Simulation summary

When the Al_Ti defect (site 4 of 4) in TiO2 (C2) (with 25% aluminum) is calculated with PBEsol, the cell spin magnetic moment is 0.998 μB and the maximum spin magnetic moment on a single atom is 0.272 μB.
We ran PBEsol on the v_Se⁰ defect (next to 1 Bi and 5 Sb) in a sheet of BiSb3Se3Te3 (calculated in a cell of 20 atoms) (remark: doubtful) and found that its ionization potential (IP) is 4.38 eV.
When a neutral Y vacancy (site 2 of 2) in Y2TaNbO8 (C2) (24-atom cell, from the pure elements) is calculated with SevenNet-0 (machine-learned potential), the E_f is 14.07 eV.
When the Sn_In defect (site 1 of 2) in ordered In0.75Ga0.25P (Amm2) (with 16.7% tin) is calculated with revPBE+D3(BJ), the computed widest gap in the density of states around E_F is 0.426 eV and the computed E_LUMO − E_HOMO is 0.000 eV. Measurements on In0.75Ga0.25P (P63mc) find a band gap of 1.6 eV (nanostructure, 10 K, photoluminescence assigned to band-to-band emission).
When BaCuGaP2 (I-4m2) is calculated with PBEsol (remark: doubtful), the mean density of states in a window of roughly ±0.4 eV centred on E_F is 0.134 states/eV per atom.
We ran PBE on HfZrNbN3 (010) (Imm2) (9.0 Å thick film) (remark: doubtful) and found that its mean density of states in a window of roughly ±0.2 eV centred on E_F is 0.397 states/eV per atom.
We ran PBEsol on InAl2P2As (11-20) (P3m1) (4.0 Å thick film) and found that its E_surf is 0.61 J/m2.
When Ag substituting for Mg (site 2 of 2) in Mg2Zn5O7 (R3m) (1 in 6) is calculated with PBEsol, the cell spin magnetic moment is 1 μB and the maximum spin magnetic moment on a single atom is 0.269 μB.